First-principles data

SnO, sheet by HSE06@PBE → calculated energy gap 3.29 eV
Ba3Hf2O9Ta (space group #123) by DFT (LDA) → mean density of states in a window of roughly ±0.4 eV centred on E_F 0.146 states/eV per atom
HfS4W (space group #65) by PET-OMAD-S (machine-learned potential) → cell volume per atom 19.9 A^3/atom
Ga3LaPd2 (space group #191) by DFT-PBE → mean density of states in a window of roughly ±0.2 eV centred on E_F 0.429 states/eV per atom
L11 CoPt by DFT-PBEsol → mean density of states in a window of roughly ±0.2 eV centred on E_F 1.030 states/eV per atom, mean Fermi speed 4.036 10⁵ m/s, near-E_F spin polarization -64.53 %, highest spin moment of any atom 1.853 μ_B, Drude ħω_p (rms average over x, y and z) 6.943 eV, ω_p (basal plane) 7.557 eV [observed: CoPt (P4/mmm): ordered moment = 1.7 μB (powder, for Co, neutron diffraction)]
TiGeSi (space group F222), -3% uniaxial strain along [001] by DFT-PBEsol → mean density of states in a window of roughly ±0.2 eV centred on E_F 0.336 states/eV per atom
SnHfSi2O8 (space group Cm) by DFT-r2SCAN → formation energy per atom -2.75 eV per atom
NiRhRu2 (space group #10), at the lattice parameters of Ru2CoNi by DFT-PBEsol → mean density of states in a window of roughly ±0.2 eV centred on E_F 1.594 states/eV per atom, mean Fermi speed 2.339 10⁵ m/s
HfSi2Ti (space group #65) by PET-MAD-S 1.6 (machine-learned potential) → cell volume per atom 16.0 A^3/atom
NiAs-type PtSb (space group #194), +2% (11-20) biaxial strain by DFT-PBE → mean density of states in a window of roughly ±0.2 eV centred on E_F 0.508 states/eV per atom, total energy per atom referenced to zero strain 7.929 meV/atom, mean in-plane stress (negative in compression) 2.726 GPa
O6Pb2TiZr (space group #25), +2.4% (010) biaxial strain by DFT-PBE (remark: doubtful) → hole conductivity effective mass (directional harmonic mean) 0.600 m₀
Au3Cu4PdSn4 (space group #38), uniaxial strain ∥ [100]: -0.75% by PET-OMat-S (machine-learned potential) → cell volume per atom 18.3 A^3/atom
Mg2Zn3O5 (space group R3m) by DFT-PBE → average electron effective mass 0.22 m₀
CoRuSi4 (space group #166), under 2 GPa by DFT-PBEsol → volumetric strain -1.037 %
LiNbO3-type O3TiZn (space group #161) by DFT-PBE (remark: doubtful: it includes the strain energy of another functional's geometry) → formation energy per atom -2.33 eV per atom [observed: O3TiZn (R-3): formation enthalpy = -309.1 kcal/mol (298 K)]
MgGeN2 (space group P21/c), +2% biaxial strain in the (010) plane by DFT-PBEsol → average electron effective mass 0.24 m₀
GaLuO3 (space group #155) by DFT-PBE → formation energy per atom -2.56 eV per atom
Au by DFT (LDA) → C44 39.60 GPa [observed: C44 = 42 GPa (fcc, 298 K)]
NiSb (space group #216) by DFT-PBEsol → cell volume per atom 22.7 A^3/atom [observed: NiSb (P63/mmc): volume = 17.22 Å³/atom (diffraction)]
BaI3K (space group #148) by DFT-PBE → hole conductivity effective mass (directional harmonic mean) 1.361 m₀, energy per atom referenced to the P4/mbm structure -69.25 meV/atom
B1 ClLi, -1% (001) biaxial strain by DFT-r2SCAN → cell volume per atom 16.5 A^3/atom [observed: unstrained ClLi (Fm-3m): volume = 17.00 Å³/atom (diffraction)]
AlGaO3 (space group #161) by DFT-PBE (remark: without LO-TO splitting) → highest optical phonon frequency at Γ 684 cm-1
perovskite KZnF3 (space group Pm-3m), -2.25% uniaxial strain along [001] by DFT-PBE → cell volume per atom 13.9 A^3/atom [observed: unstrained KZnF3 (Pm-3m): volume = 13.29 Å³/atom (diffraction)]
Ga4AsSb3 (space group Amm2), +0.5% uniaxial strain along [010] by SevenNet-0+D3(BJ) (machine-learned potential) → cell volume per atom 27.2 A^3/atom